According to BLYP, tetragonal GaZn₂La₃ (P4/mmm) (+1.5% (100) biaxial strain) has a density of electronic states g(E) within roughly 0.2 eV on either side of the Fermi level of 1.173 states/eV per atom, an E_strain of 2.603 meV atom⁻¹ and a mean biaxial stress (tension positive) of 0.883 GPa.
At the M06 level, trigonal Zn₂MgTe₃ (P3m1) (lattice parameters set to MgCd₂Te₃ values) shows a calculated smallest direct gap of 1.961 eV.
According to r²SCAN+D3(BJ), rhombohedral C₅N₄ (R3c) (P = 0.5 GPa) has a volume of 13 Å3/atom.
At the DFT-r2SCAN level, rhombohedral CsNCO (R3m) shows a lowest zone-center optical phonon frequency (negative if imaginary) of 98.27 cm-1.
According to r²SCAN+SOC, monoclinic Pt₂HfSe₅Te (Cm) has a calculated smallest direct gap of 0.539 eV.
According to DFT-PBEsol, tetragonal FeLiBr₄ (I4̄) has a volume of 30 Å3/atom.
According to MEAM (force field), orthorhombic MnCr₂ (Cmcm) (+1.6% biaxial strain in (010), no Poisson relaxation) has an E_strain of 7.595 meV atom⁻¹ and a mean biaxial stress (tension positive) of 5.971 GPa.
At the MS-B86bl level, eta-trimanganese dinitride shows a volume of 10 Å3/atom.
According to r²SCAN+SOC, orthorhombic lanthanum monogermanide (LaGe) (Pnma) (lattice parameters set to ZrGe values) has a density of electronic states g(E) within roughly 0.2 eV on either side of the Fermi level of 0.734 states/eV per atom.
At the DFT-PBEsol level, CaZn2P2 (P-3m1) (-3% biaxial strain in the (0001) plane) (remark: doubtful) shows a lattice thermal conductivity parallel to c (300 K) of 5.366 W/(m·K). Measurements on unstrained CaZn2P2 (P-3m1) find a thermal conductivity of 3.3 W/(m K) (295 K, experimental lattice thermal conductivity).
At the PET-MAD-S 1.6 (machine-learned potential) level, TeO2 (Fdd2) shows a volume of 16 Å3/atom. As measured, TeO2 (P41212) has a volume of 14.70 Å³/atom (diffraction).
According to DFT-r2SCAN, tetragonal ordered LiI₀.₅Br₀.₅ (I4̄2d) has a formation enthalpy of -1.7 eV atom⁻¹.
At the DFT-PBEsol level, CsNaSe (P4/nmm) shows a volume of 33 Å3/atom. In experiments on it, the volume is 33.56 Å³/atom (diffraction).
At the DFT-PBEsol level, half-Heusler BiPtSc shows a Poisson's ratio (Voigt–Reuss–Hill average) of 0.315, a polycrystalline longitudinal sound velocity of 3.942 km s⁻¹, a transverse wave speed c_T in a polycrystalline solid of 2.050 km s⁻¹ and a Debye temperature from elastic wave velocities of 242.4 K.
According to DFT-r2SCAN, tetragonal ordered Mg₀.₅Hg₀.₅F₂ (P4/mmm) has a median ħω of optical transitions of 11.55 eV.
At the WC level, hexagonal Zr₃Ag (P6̄m2) shows a volume of 21 Å3/atom. Experiment gives Zr3Ag (P4/mmm) a volume of 20.78 Å³/atom (diffraction).
At the DFT-r2SCAN level, monoclinic SnCdCu₂Se₃Te (Cm) (-1% (010) biaxial strain) shows an E_strain of 1.538 meV atom⁻¹ and a mean biaxial stress (tension positive) of -0.947 GPa.
According to vdW-DF-C09, LaAuO2 (R-3m) (at 8 GPa) has a volume of 18 Å3/atom.
At the PET-OMat-S+D3(BJ) (machine-learned potential) level, calcia (CaO) (uniaxial [110] strain of -3%) (remark: without LO-TO splitting) shows a maximum zone-center phonon frequency (no LO-TO splitting) of 302 cm-1. As measured, unstrained CaO (Fm-3m) has a highest zone-centre phonon of 295 cm⁻¹ (infrared dielectric response).
At the DFT (LDA) level, monoclinic PbSnCa₄Te₆ (C2/m) (remark: doubtful: it includes the strain energy of another functional's geometry) shows a Ca₂SnTe₃–Ca₂PbTe₃ mixing energy (Immm endmembers as reference) of 0.010 meV atom⁻¹.
According to WC, rhombohedral Ga₂Al₃PBi₄ (R3m) (lattice parameters set to Ga₂Al₃PSb₄ values) has a calculated band-gap energy of 0.0 eV.
According to TPSS, rhombohedral AlIn₃Sb₂As₂ (R3m) has a calculated band-gap energy of 0.0 eV.
According to SG4, triclinic SrBaB₂O₅ (P1) (remark: doubtful) has a hole eff. mass (directional harmonic avg.) of 3.949 m0.
At the RPA@r²SCAN level, trigonal ordered KSe₀.₂₅S₀.₇₅ (P3m1) shows a formation enthalpy of -1.2 eV atom⁻¹.
At the DFT-r2SCAN level, orthorhombic Bi₄Se₃O₄ (Amm2) (-3.6% (010) biaxial strain) shows an E_strain of 20.22 meV atom⁻¹ and a mean biaxial stress (tension positive) of -4.739 GPa.
At the vdW-DF-cx level, monoclinic Cs₄TeSeS₄ (Cm) shows a volume of 34 Å3/atom.
At the DFT-r2SCAN level, tetragonal InMgRbF₄ (I4mm) shows a hole eff. mass (directional harmonic avg.) of 1.067 m0.
According to DFT-HSE06, rhombohedral AlSc₂YN₄ (R3̄m) (P = 3 GPa) has a ΔV/V_0 of -1.376 %.
According to DFT-HSE06, tetragonal Al₃ZnBa (I4̄m2) has a calculated band-gap energy of 0.0 eV.
According to r²SCAN+D3(BJ), Sc3In3Ga2N8 (P2/m) has a volume of 11 Å3/atom.
According to PET-MAD-S 1.6 (machine-learned potential), rhombohedral ordered Al₀.₅Ga₀.₅Sb (R3m) (SL with (m, n) = (2, 2)) has a volume of 29 Å3/atom.
According to DFT-PBEsol, hexagonal AlAg₃ (P6₃/mmc) has an electron-phonon resistivity at 300 K of 6 micro-ohm cm. Experiment gives AlAg3 (P4332) a resistivity of 36.4 μΩ cm (298 K, printed as conductivity).